Simulation summary

At the PBE level, Au₄PbSnP₄ in Amm2 (pressure: 1 GPa) shows an atomic volume of 21 A^3/atom. At the r²SCAN level, Nb2NiCo3 in P63/mmc shows an atomic volume of 12 A^3/atom. Experiment gives AuZn3 (Pm-3n) a volume of 15.43 Å³/atom (diffraction). According to MACE-MPA-0 (machine-learned potential), AuZn₃ in P6̄m2 has an atomic volume of 16 A^3/atom. When Fe3Pt (Pm-3m) is measured, the volume is 14.49 Å³/atom (diffraction). At the SevenNet-0 (machine-learned potential) level, L12-ordered Fe₃Pt shows an atomic volume of 13 A^3/atom. According to PBEsol, PbCd₃S₂Se₂ in Cm (biaxially strained by -1% in the (100) plane) has an atomic volume of 28 A^3/atom. According to MACE-MPA-0+D3(BJ) (machine-learned potential), HfZrTiSiO8 in P2 (-2% biaxial strain in the (100) plane) has an atomic volume of 12 A^3/atom. According to revTPSS, TaVN₂ in P4/mmm (remark: doubtful) has an atomic volume of 10 A^3/atom. At the PBEsol level, Ga₄Al₂SbPAs₄ in C2 (biaxially strained by -1% in the (001) plane) shows an atomic volume of 23 A^3/atom.